r²SCAN run on HgPb2Br4 (C2/m) finished: lattice parameter a = 16.51 Å, cell parameter along the b axis = 4.453 Å, unit-cell parameter c = 8.155 Å, ρ_calc = 5.702 g/cc, average nearest-neighbor distance ⟨d_NN⟩ = 3.031 Å, lattice angle β of the conventional cell = 114.8 °
PET-OMat-S (machine-learned potential) run on Pb6SSe5 (C2/m, no. 12) finished: atomic volume = 30 Å^3/atom
r2SCAN+rVV10 run on CaPdSn (P4/nmm) finished: atomic volume = 24 Å^3/atom
LDA run on trigonal GeSb4Te7 finished: atomic volume = 30 Å^3/atom
HSE06 run on Ga2PSb (P3m1) finished: average DOS within approximately ±0.2 eV of the Fermi level = 0.013 states/eV per atom
PET-OMat-S (machine-learned potential) run on AlB3N4 (P-43m, no. 215) finished: atomic volume = 7 Å^3/atom
HSEsol run on Ag2Tl intermetallic (Cm, no. 8), on the lattice of Ag2Al finished: calculated band-gap energy = 0.0 eV
HSE06+D3 run on F2OSe (P2_1/m, no. 11), at 4 GPa finished: calculated band-gap energy = 5.4 eV
CHGNet 0.3.0 (machine-learned potential) run on niobium vanadium oxide NbVO5 (P4/nmm, no. 129) finished: atomic volume = 14 Å^3/atom
LAK run on zirconium germanide ZrGe2 (Cmcm, no. 63) (remark: doubtful: it includes the strain energy of another functional's geometry) finished: formation enthalpy = -0.5 eV per atom
r²SCAN run on copper silver vanadium oxide CuAgV2O6 (R3, no. 146) finished: ρ_calc = 5.667 g/cc, average nearest-neighbor distance ⟨d_NN⟩ = 1.837 Å, lattice parameter a = 5.010 Å, unit-cell parameter c = 14.94 Å, average bond length from Cu to its 6 closest atoms = 2.204 Å, average bond length from Ag to its 6 closest atoms = 2.352 Å
LDA run on NbAuLi (Cmme), on the lattice of NbAuAg finished: average DOS within approximately ±0.2 eV of the Fermi level = 0.481 states/eV per atom
PBEsol run on TiTaSi2 (Immm) finished: wavenumber of the lowest-lying optical phonon at the Brillouin zone centre (negative if imaginary) = 58.48 cm^-1, electron mean free path λ (300 K) = 4.602 nm
r2SCAN+rVV10 run on Ge2Mn2STe3 (R3m, no. 160) (remark: not the ground state; doubtful) finished: average DOS within approximately ±0.2 eV of the Fermi level = 0.030 states/eV per atom
PET-OMat-S (machine-learned potential) run on Au2MgZnAs2 (P-4m2) (remark: doubtful: it relaxed to a cell whose proportions differ from the given one's by over 8%) finished: formation enthalpy = -0.1 eV per atom
LDA run on calcium platinum oxide Ca3PtO4 (I4/mmm, no. 139) (remark: doubtful) finished: orientationally averaged effective hole mass (harmonic average) = 1.744 m_0
r2SCAN+D3(BJ) run on 2H-Se2W (P6_3/mmc, no. 194), -3% uniaxial strain along [0001] (remark: without LO-TO splitting) finished: highest-frequency Γ mode without LO–TO splitting = 313 cm^-1 [observed: unstrained Se2W (P63/mmc): highest zone-centre phonon 310 cm⁻¹ (resonant Raman scattering)]
HSE06 run on BrIK4O (I4mm, no. 107) finished: calculated band-gap energy = 2.3 eV
r2SCAN+D3(BJ)-ATM run on Al2PSb (Pmc2_1, no. 26), +2.4% uniaxial strain along [001], other dimensions held finished: wavenumber of the lowest-lying optical phonon at the Brillouin zone centre (negative if imaginary) = 60.05 cm^-1
HSE06 run on copper indium aluminum selenide Cu2InAlSe4 (I-4, no. 82) finished: ρ_calc = 5.191 g/cc, average nearest-neighbor distance ⟨d_NN⟩ = 2.444 Å, lattice parameter a = 5.733 Å, unit-cell parameter c = 11.38 Å, average bond length from Se to its 4 closest atoms = 2.479 Å
r2SCAN+D3(BJ) run on HfSe2SnTe2 (P-3m1, no. 164) finished: ρ_calc = 6.932 g/cc, average nearest-neighbor distance ⟨d_NN⟩ = 2.800 Å, lattice parameter a = 3.892 Å, unit-cell parameter c = 12.97 Å, ⟨d⟩ from the Sn site to its 6 NNs = 2.733 Å
PBEsol run on antifluorite Li2S (Fm-3m) finished: ρ_calc = 1.687 g/cc, average nearest-neighbor distance ⟨d_NN⟩ = 2.449 Å, lattice parameter a = 5.655 Å, ⟨d⟩ from the Li site to its 4 NNs = 2.449 Å [observed: density 1.66 g/cm³, a = 5.708 Å (antifluorite)]
GFN1-xTB (tight binding) run on zinc blende BP, -1% uniaxial strain along [110] finished: atomic volume = 12 Å^3/atom [observed: unstrained BP (F-43m): volume 11.68 Å³/atom (diffraction)]
r²SCAN run on RbNa2As (Fm-3m) finished: calculated smallest direct gap = 1.147 eV